Computed values

* intermetallic PtAl₄Sn [P4/mmm], in the unit cell of PtAl₄Ge: DFT-HSE06 computed bandgap energy 0.00 eV
* magnesium silver tin telluride (MgAg₂SnTe₄) [I4̄2m]: DFT-r2SCAN computed bandgap energy 0.40 eV
* fluorine [R3̄m]: DFT-r2SCAN (remark: doubtful: the result may owe much to the strain of another method's geometry) computed bandgap energy 3.46 eV
* Ti4Ta4SiGe3 [Amm2], on the lattice of Zr4Ta4SiGe3: DFT-HSE06 computed bandgap energy 0.00 eV
* gallium aluminum oxide (GaAlO₃) [R32]: DD-PBE0 computed bandgap energy 7.14 eV; vs measured: GaAlO3 (alloy, R-3c): band gap = 6.45 eV (film, XPS energy-loss onset)
* strontium chromate [I4₁/amd]: B3LYP computed bandgap energy 4.01 eV; vs measured: SrCrO4 (monazite-type, P21/c): band gap = 2.45 eV (optical absorption)
* magnesium lead tin telluride (MgPb₂Sn₂Te₅) [Imm2]: DFT-r2SCAN computed bandgap energy 0.43 eV
* PbB2HfSe6 [R-3]: DD-RSH-CAM computed bandgap energy 1.93 eV
* silica [I4̄2d], +3% [110] uniaxial strain, lateral dimensions fixed: r²SCAN+D3(BJ) computed bandgap energy 6.54 eV; vs measured: unstrained SiO2 (phase not stated): band gap = 9.0 eV (indirect)
* intermetallic LaRuZn [P6̄m2]: DFT-HSE06 computed bandgap energy 0.00 eV
* zinc-blende BP [F-43m], -1.2% biaxial strain in the (111) plane: GW (G0W0 from PBE) computed bandgap energy 1.90 eV; vs measured: unstrained BP (adamantine, F-43m): band gap = 2.0 eV (300 K)
* intermetallic LaGa₂Al₂ [Fmmm]: DFT-r2SCAN computed bandgap energy 0.00 eV
* sodium silver fluoride (NaAgF₆) [R3̄], ε_[11̄00] = -1%, uniaxial: v2-sregTM computed bandgap energy 1.81 eV
* Ag₂Al₂SSe₃ [C2]: DD-r²SCANH computed bandgap energy 2.97 eV
* GePd₈Si₃ [I4mm]: DFT-HSE06 computed bandgap energy 0.00 eV
* WMoN2 [P3m1]: DFT-r2SCAN computed bandgap energy 0.00 eV
* Pb2Si5C [Cmm2]: TASK computed bandgap energy 0.00 eV
* BeCN₂ [I4̄m2], +2% [001] uniaxial strain, lateral dimensions fixed: DFT (LDA) computed bandgap energy 3.41 eV
* AsNV₂ [P6₃/mmc]: DFT-HSE06 computed bandgap energy 0.00 eV
* 3R-molybdenum ditelluride [R3m], +3% equibiaxial strain in (0001), other strain components zero: GW (G0W0 from r²SCAN) computed bandgap energy 0.81 eV; vs measured: unstrained MoTe2 (2H hexagonal, P63/mmc): band gap = 0.83 eV
* Mg3Hg2Se5 [R3m]: evGW0@r²SCAN computed bandgap energy 1.43 eV
* AsLaRh₂Si [I4mm]: DFT (LDA) computed bandgap energy 0.00 eV
* dinickel germanide [P6₃/mmc], (0001) plane strained biaxially by +1%: DFT-HSE06 computed bandgap energy 0.00 eV
* zirconium titanium silver nitride (ZrTi₂AgN) [P4/mmm], ε_[110] = -1%, uniaxial: DFT-HSE06 computed bandgap energy 0.00 eV
* Pd2B [Pnnm]: DFT-HSE06 computed bandgap energy 0.00 eV
* lithium yttrium rhodium antimonide (LiYRhSb) [F4̄3m], in the unit cell of LiScRhSb: DFT-HSE06 computed bandgap energy 1.28 eV
* scandium indium aluminum nitride (ScIn₂AlN₄) [R3̄m], (0001) plane strained biaxially by +1.2%: DFT-HSE06 computed bandgap energy 2.91 eV
* beryllium mercury zinc sulfide (Be₃Hg₂ZnS₆) [P3m1], (0001) plane strained biaxially by -2.4%: DFT-HSE06 computed bandgap energy 0.78 eV
* Sr6SnGeNF [F-43m]: GW (G0W0 from r²SCAN) computed bandgap energy 0.44 eV
* V6AlGe [Pm-3]: r²SCAN+SOC computed bandgap energy 0.00 eV
* hafnium titanium nitride (Hf₂TiN) [P6₃/mmc]: r²SCAN+SOC computed bandgap energy 0.00 eV
* orthorhombic copper germanate [Pmma], ε_[010] = -1%, uniaxial: PBEsol+D3(BJ) (remark: not the ground state) computed bandgap energy 0.00 eV; vs measured: unstrained CuGeO3 (Pmma): optical gap = 3.5 eV (roughly, at an unstated temperature, from the absorption edge)